DFT results

At the HSE03+SOC level, monoclinic ordered Mo₀.₂₅W₀.₇₅ (P2/m) (in the unit cell of TiW₃) shows a calculated band gap of 0.00 eV.
At the r²SCAN level, monoclinic As1 Pb1 Sb1 Zn1 (Cc) shows a calculated band gap of 0.00 eV.
At the HISS level, cubic Cu1 Ge1 Sb1 (P2₁3) shows a calculated band gap of 0.00 eV.
At the HISS level, trigonal Ag2 In2 Mg1 Sr1 (P3̄m1) shows a calculated band gap of 0.00 eV.
At the GGA-PBEsol level, rhombohedral F6 P1 Tl1 (R3̄m) (+1.6% biaxial strain in (0001), no Poisson relaxation) shows a calculated band gap of 6.09 eV.
At the CAM-B3LYP level, trigonal Pb2 S2 Sn1 Te1 (P3̄m1) shows a calculated band gap of 2.81 eV.
At the DD-PBE0 level, trigonal ordered In₀.₁₂₅Ga₀.₃₇₅Al₀.₅N (P3m1) shows a calculated band gap of 2.87 eV.
According to HSE, tetragonal LaVO₄ has a calculated band gap of 4.55 eV. As measured, LaVO4 (monoclinic monazite, P21/c) has a band gap of 3.5 eV (powder).
According to HSE, rhombohedral double perovskite La₂MnNiO₆ has a calculated band gap of 2.94 eV. Measurements on La2MnNiO6 (phase not stated) find a band gap of 1.08 eV (direct).
At the HISS+SOC level, orthorhombic Ge1 Li2 Se2 Te1 (Imm2) (+3% biaxial strain in (001), no Poisson relaxation) shows a calculated band gap of 1.83 eV.
According to HSE, tetragonal Au1 Cu1 In2 S4 (I4̄) has a calculated band gap of 0.91 eV.
At the HSE level, Au2Zn (Cmc21) shows a calculated band gap of 0.00 eV.
At the PBEsol+DMFT level, Ti5Ru3 (P4/mmm) shows a calculated band gap of 0.00 eV.
According to r2SCAN+SOC, hexagonal B4 Ca1 Nb1 (P6/mmm) has a calculated band gap of 0.00 eV.
At the N12-SX level, monoclinic S1 Se1 Te1 Zn3 (Cc) shows a calculated band gap of 2.44 eV.
At the HISS level, tetragonal Hf1 Si1 Ti1 (P4/nmm) (+1.6% [110] uniaxial strain) shows a calculated band gap of 0.00 eV.
According to HSE, cubic Cu4 Nb1 Pt1 (F4̄3m) has a calculated band gap of 0.00 eV.
At the GGA-PBEsol level, tetragonal Mg1 Te1 (P4₂/mnm) shows a calculated band gap of 2.34 eV. In the lab, Mg1 Te1 (phase not stated) shows a band gap of 3.49 eV.
According to HSE, tetragonal As1 La2 Se1 (P4/mmm) has a calculated band gap of 0.00 eV.
According to HSE, Si3C (P-4m2) (-0.8% biaxial strain in the (001) plane) has a calculated band gap of 0.00 eV.
At the HISS level, rhombohedral In2 O6 Sn1 Sr1 (R3) shows a calculated band gap of 3.95 eV.
According to HSE, tetragonal ordered Mg₀.₅Hg₀.₅Se (P4̄m2) has a calculated band gap of 1.47 eV.
According to SCAN, YScZn2 (Fm-3m) has a calculated band gap of 0.00 eV.
At the HSE level, tetragonal Ba1 Ga2 In2 (I4/mmm) ((110) plane strained biaxially by +3.6%) shows a calculated band gap of 0.00 eV.